{"formula": "triclinic C₁₄H₁₄N₄O₆", "sg": "P-1", "xc": "r2SCAN+D3(BJ)", "lattice parameter a [angstrom]": 3.638, "lattice constant b [angstrom]": 7.404, "lattice parameter c [angstrom]": 12.35, "mass density [g/cc]": 1.685, "average distance from each atom to its closest neighbor [angstrom]": 1.135, "shortest H–X distance (X in the first shell) [angstrom]": 1.017, "experiment": "a = 3.671, b = 7.603, c = 12.478 Å (single crystal, 100 K, single-crystal X-ray diffraction, on the paper's own axes)"}
{"formula": "monoclinic GeSnC", "sg": "P2/c", "xc": "BEEF-vdW", "remark": "doubtful: the cells may differ in a second way, such as a distortion that only some of them made, so their differences needn't come from the stated change", "density of states N(E) averaged over approximately E_F ± 0.4 eV [states/eV per atom]": 0.086}
{"formula": "tetragonal Al₄Ni₂CoFeIr₄Zr₄", "sg": "I-42m", "case": "+4.5% (001) biaxial strain, out-of-plane dimension fixed", "xc": "PBEsol", "computed energy band gap [eV]": 0.00}
{"formula": "tetragonal Ag₂O", "sg": "P4₂/mnm", "xc": "PBEsol", "volume per atom [Å³/atom]": 15.2, "experiment": "Ag2O (Pn-3m): volume 17.50 Å³/atom (diffraction)"}
{"formula": "KIF", "sg": "I4/mmm", "xc": "PBE0", "computed minimum direct band gap [eV]": 3.110}
{"formula": "cubic GeSe", "sg": "F-43m", "case": "external pressure of 2 GPa", "xc": "SCAN", "density of states N(E) averaged over approximately E_F ± 0.2 eV [states/eV per atom]": 0.232, "avg. Fermi velocity v_F [10⁵ m/s]": 4.334}
{"formula": "triclinic Pd₄Ni₄PtFeMn₂", "sg": "P1", "xc": "HSE06", "computed energy band gap [eV]": 0.00}
{"formula": "hexagonal GaAuSeTe", "sg": "P-6m2", "case": "cell parameters taken from InGaSeTe", "xc": "rev-vdW-DF2", "density of states N(E) averaged over approximately E_F ± 0.2 eV [states/eV per atom]": 0.367}
{"formula": "tetragonal AlMo₆Si", "sg": "P4/mmm", "xc": "PBEsol", "ΔE_f [eV/atom]": 0.04}
{"formula": "tetragonal GaCu₂AuS₄", "sg": "I-42m", "case": "+2% (001) biaxial strain, out-of-plane dimension fixed", "xc": "HSE06", "computed energy band gap [eV]": 0.00}
{"formula": "orthorhombic GaInPd₄Nb₂", "sg": "Pmmm", "case": "under +2.25% shear between [001] and [100]", "xc": "r2SCAN", "density of states N(E) averaged over approximately E_F ± 0.2 eV [states/eV per atom]": 0.612, "strain energy per atom [meV per atom]": 2.323, "τ_shear [GPa]": 2.049}
{"formula": "trigonal Ta₃Si₅C₈", "sg": "P3m1", "xc": "PBEsol", "lattice parameter a [angstrom]": 3.167, "lattice parameter c [angstrom]": 21.61, "mass density [g/cc]": 6.896, "average distance from each atom to its closest neighbor [angstrom]": 1.935}
{"formula": "orthorhombic Fe₆MnGe₆", "sg": "Immm", "xc": "r2SCAN", "magnetic moment per atom [μ_B/atom]": 1.31}
{"formula": "tetragonal NiCu₄Pt₂Rh", "sg": "I4/mmm", "case": "-1.5% (001) biaxial strain", "xc": "LDA", "density of states N(E) averaged over approximately E_F ± 0.2 eV [states/eV per atom]": 1.336}
{"formula": "tetragonal MnCaAs", "sg": "P4/nmm", "case": "external pressure of 4.5 GPa", "xc": "PBEsol", "volume per atom [Å³/atom]": 17.4}
{"formula": "tetragonal Al₄W", "sg": "I4/m", "xc": "r2SCAN", "remark": "doubtful: the cell is unstable against strain in DFT", "elastic constant C11 [GPa]": 145.9, "elastic constant C12 [GPa]": 180.9, "elastic constant C13 [GPa]": 98.69, "elastic constant C33 [GPa]": 222.6, "elastic constant C44 [GPa]": 60.84}